DFT results

r²SCAN gives the Mo₄Rh₅Zn(110) surface (space group P4/mmm, No. 123) (d_slab = 7.7 Å) a density of states within about 0.2 eV of the Fermi energy of 0.983 states/eV per atom.
SevenNet-0 (machine-learned potential) gives the Ga₂Ir₂LaSr(11-20) surface (space group P-3m1, No. 164) (d_slab = 4.3 Å) a specific surface energy of 0.85 J/m^2.
AM05 predicts that Nb14MoRh (space group P4/mmm) has a density of states within about 0.4 eV of the Fermi energy of 1.061 states/eV per atom.
r²SCAN predicts that the ordered MgZr₀.₅Ti₀.₅(110) surface (space group P4mm, No. 99) (d_slab = 6.3 Å) has a specific surface energy of 1.38 J/m^2.
GGA-PBEsol gives Cd incorporated on the Sn sublattice in O₄SnSr₂ (space group P4₂/ncm, No. 138) (site fraction 1/4) (remark: doubtful: the moment doesn't fit the electron count, so bands are partly filled on this k-mesh) a calculated largest gap near EF of 2.332 eV and a calculated electronic gap between occupied and empty levels of 0.000 eV. In the lab, undoped O4SnSr2 (Cmce) shows an optical gap of 4.6 eV (roughly, at an unstated temperature, by optical absorption).
r²SCAN predicts that Cu₂S₂SiTe₂Zn (space group Fmm2, No. 42) has a calculated band gap Eg of 0.41 eV.
HSE gives Ca₂SrZn₃ (space group P4/mmm, No. 123) a density of states within about 0.2 eV of the Fermi energy of 0.616 states/eV per atom.
r²SCAN gives the orthorhombic GeNi(110) surface (d_slab = 8.7 Å) (remark: doubtful: it includes the strain energy of another functional's geometry) a specific surface energy of 1.70 J/m^2.
GGA-PBEsol gives a neutral vacancy on the Ba sublattice in BaO₈TiV₂ (space group C2/m, No. 12) (48 atoms/cell) (remark: doubtful: the cell isn't fully relaxed) a total magnetic moment per cell of 1.818 μ_B and a maximum atom-resolved spin moment of 0.116 μ_B.
r²SCAN predicts that La₅NO₂S₃Se (space group Cm, No. 8) has a hole effective mass (harmonic mean over directions) of 1.984 m₀ and a mixing energy relative to La₅NO₂S₄ and La₅NO₂Se₄ in the C2/m structure of 6.523 meV per atom.
GGA-PBEsol predicts that Se substituting for N (site 4 of 6) in SrMoN3 (space group P1) (1 in 18) has a substitution energy of 0.57 eV.
evGW0@r2SCAN gives La4SnPbO10 (space group P2/m) a calculated band gap Eg of 2.56 eV.